Crystal	Symmetry	System	experimental value	Theory	Result
IrZn2Al4 intermetallic	Cmcm	(111) face, slab: large	-	BEEF-vdW, on RPBE's structures	adsorption energy ΔE_Cl calculated with the BEEF-vdW functional -1.65 eV; adsorption energy ΔE_ads of OH calculated with the BEEF-vdW functional -1.64 eV; ΔΔE_ads(Cl − OH) from DFT with BEEF-vdW -0.01 eV
Zr11N12 (zirconium nitride)	P-3m1	-	-	r²SCAN	V/N 12.2 A^3/atom
Cu8Sn intermetallic	I4/mmm	-	-	r²SCAN	ΔE_f 0.04 eV per atom
Mg2BeO3 (magnesium beryllium oxide)	C2/c	-	-	HSE	ΔE_f -2.70 eV per atom
CaRuSb (calcium ruthenium antimonide)	P4/nmm	(001) face	-	r²SCAN	surface energy 0.45 J m⁻²
phenakite-type Be2GeO4	-	-	-	r²SCAN	self-trapping energy E_ST of a hole 0.82 eV; single-particle level of the hole polaron measured from the VBM 2.08 eV
Ti2Os3Si (titanium osmium silicide)	Immm	-	-	r²SCAN	magnetic moment per atom 0.00 μB per atom
NaCaSiTe3	C2/m	-	-	r²SCAN	compression modulus 22 GPa
RbTiTe2 (rubidium titanium telluride)	R-3m	-	-	r²SCAN+rVV10	mass per unit volume 5.17 g/cm^3; decomposition energy (negative if stable) 41 meV atom⁻¹; cohesive energy of the solid 3.71 eV per atom; density of states at the Fermi level 0.39 per eV per atom
W3Ga intermetallic	P4/nmm	-	-	r²SCAN	elastic shear modulus 118 GPa; elastic modulus (E) 306 GPa
Ba2HfS4 (barium hafnium sulfide)	I4/mmm	-	-	r²SCAN+rVV10, harmonic	min. optical phonon freq. at Γ (DFT-r2SCAN, neg. if imag.) 61 cm-1; highest optical phonon frequency at the Gamma point calculated with r2SCAN without LO/TO splitting 371 cm-1; lowest cell-doubling phonon frequency (r2SCAN, negative if imaginary) 15 cm-1; r2SCAN most negative phonon frequency (0 if no imaginary modes) 0 cm-1; upper limit of the r2SCAN phonon spectrum 474 cm-1; mode-averaged phonon frequency ω_avg from the r2SCAN meta-GGA 157 cm-1
LiHoGe2Te4	Pbam	-	-	r²SCAN+rVV10	elastic shear modulus 23 GPa; elastic modulus (E) 55 GPa
Nb2PdS4 (niobium palladium sulfide)	R-3m	(0001) face	-	r²SCAN+rVV10	surface energy 0.20 J m⁻²
LaRuSi (lanthanum ruthenium silicide)	P4/nmm	-	volume 20.92 Å³/atom (diffraction)	r²SCAN	V/N 21.6 A^3/atom
Sc3GaO6 (scandium gallium oxide)	R-3	(21-31) face	-	r²SCAN	surface energy 1.40 J m⁻²
K2MgTiO4 (potassium magnesium titanium oxide)	Pca21	(201) face	-	r²SCAN+rVV10	surface energy 0.93 J m⁻²
VRu3Ir3 intermetallic	P63/m	-	-	r²SCAN	elastic shear modulus 204 GPa; elastic modulus (E) 511 GPa
Ba3Bi4O9 (barium bismuth oxide)	R3	element: O, temperature: 1200, vacancies: 2	-	PET-MAD corrected by r²SCAN+U, by classical dynamics	log10 of the O tracer diffusion coefficient (or its upper bound) at 1200 K with 2% O vacancies, from MD with a DFT-corrected potential -5.12 cm²/s; log₁₀ σ_O (ionic, 1200 K, 2% of O sites vacant, value or upper limit) 0.26 log₁₀ of S/cm; Arrhenius activation energy of oxygen diffusivity with 2% of oxygen sites unoccupied from MD simulations using a DFT-corrected machine-learning potential 0.43 eV
Cd2PI(110) slab	I-42d	-	-	r²SCAN	surface energy 0.34 J m⁻²
Cs2KCa2F7 (cesium potassium calcium fluoride)	I4/mmm	-	-	r²SCAN+rVV10	elastic shear modulus 20 GPa; elastic modulus (E) 52 GPa
NaPdIn2 intermetallic	Fm-3m	-	-	r²SCAN	mass per unit volume 7.59 g/cm^3; decomposition energy (negative if stable) 106 meV atom⁻¹; cohesive energy of the solid 2.82 eV per atom; density of states at the Fermi level 0.29 per eV per atom
ZnV2O4(OH)2	Pnma	ion: Cu, by: interstitial, directions: 1	-	a learned potential (on structures that it relaxed and DFT didn't)	MLIP migration barrier of interstitial Cu along the lowest-energy path 0.91 eV
RbSrAuTe (rubidium strontium gold telluride)	P4/mmm	-	-	r²SCAN	magnetic moment per atom 0.00 μB per atom
La3GaN	Cmcm	-	-	r²SCAN	mass per unit volume 6.41 g/cm^3; cohesive energy of the solid 4.78 eV per atom; density of states at the Fermi level 0.684 per eV per atom
Mg8Hf3BiN2 (magnesium hafnium bismuth nitride)	P-3m1	-	-	GGA-PBEsol	magnetic moment per atom 0.00 μB per atom
MgBeSi2N4(100) slab	I-4	-	-	r²SCAN	surface energy 2.80 J m⁻²
Pb4Zr3TiO12 (lead zirconium titanium oxide)	I4mm	-	-	r²SCAN+rVV10	vertical energy gap from the conduction band edge to the next band up 0.41 eV; minimum VB1–VB2 splitting over states near the VBM 0.00 eV; hole effective mass in the lightest direction 0.51 mₑ; hole effective mass in the heaviest direction 1.18 mₑ; magnitude of the exchange splitting of the valence band edge 0.00 eV; splitting between the top two valence bands at the VBM 0.00 eV
Rh2Au2Hg2Cd3	Cmmm	-	-	GGA-PBEsol	ΔE_f -0.07 eV per atom
Ba3Lu2O5Cl2	I4/mmm	-	-	r²SCAN	mass per unit volume 6.46 g/cm^3; decomposition energy (negative if stable) -10 meV atom⁻¹; cohesive energy of the solid 5.98 eV per atom
Li2VO3(OH)	P21	-	-	HSE	calculated E_gap 4.67 eV
CaIn2TeSe6	C2/m	-	-	r²SCAN+rVV10	mass per unit volume 5.21 g/cm^3; decomposition energy (negative if stable) 44 meV atom⁻¹; cohesive energy of the solid 3.39 eV per atom
Ga6SnO10F2	C2/m	(001) surface	-	r²SCAN+rVV10	ionization potential (semilocal DFT) 10.29 eV; electron affinity E_ea calculated with a semilocal XC functional 7.52 eV